Computed values

* YLuO3 (P3m1), -3% biaxial strain in the (0001) plane: DFT-PBEsol theoretical band gap 4.06 eV
* scheelite-type HfSiO4 (I41/a): DFT-PBEsol density 7.748 g/cm³, mean distance to the nearest neighbour 1.736 Å, lattice constant a 4.720 Å, lattice constant c 10.41 Å, mean distance from the Si site to its 4 nearest neighbours 1.658 Å [experiment: density = 7.76 g/cm³ (scheelite type), a = 4.719, c = 10.433 Å (scheelite type)]
* ordered WS1.5Se0.5 (Pmm2): GFN1-xTB (tight binding) (remark: doubtful: it relaxed to a cell whose proportions differ from the given one's by over 8%) volume 17.5 Å³ per atom
* ordered Hf0.5Ti0.5O2 (P2/c), uniaxially strained by -0.5% along [001]: DFT-PBE (remark: doubtful: the differences between the cells may be largely numerical noise or rounding) mean electron effective mass 3.53 electron masses
* Al2 Au1 Bi2 (C2/c), uniaxially strained by -0.5% along [001]: MACE-MPA-0 (machine-learned potential) volume 24.5 Å³ per atom
* RbSrLaTeO6 (F-43m): DFT-PBE mean electron effective mass 0.55 electron masses
* B4 Si1 (R-3m): DFT-r2SCAN theoretical band gap 0.00 eV
* Cs2Al2SO3 (R-3m), +0.75% biaxial strain in the (0001) plane: DFT-PBE hole mass (harmonic mean over directions) 1.849 m_e, energy relative to the unstrained cell 1.309 meV/atom, mean in-plane stress, positive in tension 1.443 GPa
* BiRuAl2S6 (R3), at 5 GPa: vdW-DF-cx volume 18.3 Å³ per atom
* As3 Nb5 P3 Ta1 (Cm): DFT-PBEsol volume 16.3 Å³ per atom
* Pb2TiSnO6 (Pmm2): DFT-r2SCAN mean electron effective mass 0.37 electron masses
* MgCo3Zn4O8 (P3m1): PBE+U lattice constant a 6.569 Å, lattice constant c 5.275 Å
* PtCo2NiB4 (Pm), -0.5% biaxial strain in the (100) plane: DFT-PBEsol volume 8.4 Å³ per atom
* rhombohedral Al4C3, +1.5% (0001) biaxial strain: DFT-PBE volume 12.0 Å³ per atom [experiment: unstrained Al4C3 (R-3m): volume = 11.42 Å³/atom (diffraction)]
* ordered Ta1.5Nb0.5O5 (Pm), -3.6% (001) biaxial strain: PBE0@PBE theoretical smallest direct gap 5.405 eV
* Cs1 F13 Ni4 (I-4): DFT-r2SCAN largest spin moment on one atom 2.100 μB
* Hf2 Se4 Te2 Ti1 (P3m1): r2SCAN+D3(BJ) theoretical band gap 0.00 eV
* Ge2 K2 O7 Si2 (P-3m1): SevenNet-0 (machine-learned potential) shear modulus (Hill average) 26.26 GPa, Young's modulus (Hill average) 66.35 GPa, Poisson's ratio (Hill average) 0.263, longitudinal speed of sound in a polycrystal 5.047 km/s, transverse speed of sound in a polycrystal 2.861 km/s, elastic Debye temperature 379.1 K
* Ge1 Si2 (Imm2), -0.8% (001) biaxial strain: GFN1-xTB (tight binding) energy relative to the unstrained cell 1.136 meV/atom, mean in-plane stress, positive in tension -1.008 GPa
* wurtzite BAs, -1% (0001) biaxial strain: WC energy relative to the unstrained cell 3.728 meV/atom, mean in-plane stress, positive in tension -4.064 GPa
* As1 Mn1 Na1 (P4/nmm): DFT-PBEsol theoretical band gap 0.41 eV
* B3 Ba3 Ca1 F3 Mg2 O9 (R3): PBE+D3 mean electron effective mass 0.50 electron masses
* Al3 In1 N6 Sc2 (C2/m): DFT-PBE lattice constant a 9.773 Å, lattice constant b 4.382 Å, lattice constant c 6.191 Å, density 4.876 g/cm³, mean distance to the nearest neighbour 2.145 Å, β of the conventional cell 108.2 °
* Ge1 Ni2 Pt1 Si2 (Pmm2), at p = 4 GPa: r2SCAN+SOC theoretical band gap 0.00 eV